Sr5Sb3 in P63/mcm | r2SCAN meta-GGA | mean E_vac for a set of vacancies 1.05 eV
zeta-Fe2N-type W2C(102) surface | DFT (PBEsol) | surface energy γ 3.01 J m-2
B33 TiNi in Cmcm, (110) surface, no spin | r2SCAN meta-GGA | workfunction 3.10 eV
ordered In0.75Ga0.25P in P-43m, tin at the phosphorus position (Sn_{P}) | r²SCAN, against HSE06's band edges | E_C − E_D 1.44 eV | acceptor ionisation energy (E_A − E_V) 0.61 eV | depth of the defect's deepest level from the nearer band edge 0.61 eV
wurtzite ZnTe | HSE06 hybrid DFT | computed minimum direct band gap 2.35 eV; vs experimental value: ZnTe (P63mc): band gap = 2.3 eV (nanostructure, micro-photoluminescence of single nanowires at room temperature)
AgMg2InS4 in Cm | r²SCAN+rVV10 | density 3.56 g/cm^3 | energy relative to competing phases 51 meV/atom | cohesive energy (E_coh) 3.79 eV per atom
chalcopyrite CuGaTe2 | DFT (PBEsol) | formation enthalpy -0.23 eV per atom; vs experimental value: formation enthalpy = -168.2 kJ/mol, or -0.4358 eV/atom
SrZnOSe(10-10) surface in P63mc | r2SCAN meta-GGA | adsorption energy of intact H2 (r²SCAN) -0.07 eV
Ag7CuCd16Al8S32 in I-42m | r²SCANh | formation enthalpy -0.90 eV per atom
Pt3In2 in P63/mmc | r²SCAN+rVV10 | computed bandgap energy 0.00 eV; vs experimental value: band gap = 0 eV (a metal, no gap)
CsTeSe3 in P21/c | r²SCAN+rVV10 | shear modulus G 9 GPa | Young's modulus (Y) 23 GPa
YAu in Cmcm | r2SCAN meta-GGA | formation enthalpy -0.96 eV per atom
Y4HgSe2 in Cmcm | r²SCAN+rVV10 | computed bandgap energy 0.00 eV
ordered GaSe0.5S0.5 in Pnma | r²SCAN+D4 | shear modulus G 20 GPa | Young's modulus (Y) 49 GPa
Ti4MoC4 in I4/m, single yttrium impurity atom | r2SCAN meta-GGA | yttrium heat of solution 0.84 eV | yttrium solution energy E_sol at saturation 1.00 eV | Y solute misfit volume ΔV 10.3 Å³
La2ZnPtO6 in P21/c, neutral oxygen vacancy (V_{O}) | r2SCAN meta-GGA | ΔM_tot per vacancy 0.00 Bohr magnetons